Computed values

We ran DFT (r2SCAN) on Y2IrCuGa4 (Amm2) and found that its volume is 18 Å^3/atom.
When CsCu5S3 (Pmma) is measured, the volume is 18.95 Å³/atom (diffraction). We ran DFT (r2SCAN) on CsCu5S3 (Pmma) and found that its volume is 19 Å^3/atom.
Experimentally, C6H4BF3O2 (P-1) has a volume of 10.63 Å³/atom (100 K, diffraction). When trifluorophenylboronic acid (C₆H₄BF₃O₂) (P1̄, No. 2) is calculated with r2SCAN+rVV10, the volume is 10 Å^3/atom.
When ZrHTeCl (R3m, No. 160) is calculated with r2SCAN+rVV10, the volume is 20 Å^3/atom.
When Ti₃Pd₁₂Al (P4/mmm, No. 123) is calculated with DFT (r2SCAN), the volume is 15 Å^3/atom.
We ran DFT (r2SCAN) on Ni2Au2In (Imma) and found that its volume is 16 Å^3/atom.
We ran r2SCAN+U on K2CoSnO4 (I-4) and found that its volume is 16 Å^3/atom.
When Ti₄Pd₃Au₂ (C2/m, No. 12) is calculated with DFT (r2SCAN), the volume is 16 Å^3/atom.
When YTi₆Ge₄ (R3̄m, No. 166) is calculated with DFT (r2SCAN), the volume is 17 Å^3/atom.
When Y2NiPtAl4 (Amm2) is calculated with DFT (r2SCAN), the volume is 18 Å^3/atom.
In experiments on FeNi (P4/mmm), the volume is 11.49 Å³/atom (diffraction). When FeNi (C2/m, No. 12) is calculated with DFT (r2SCAN), the volume is 11 Å^3/atom.
When Ag₃Cl₅F (P1̄, No. 2) is calculated with r2SCAN+rVV10, the volume is 23 Å^3/atom.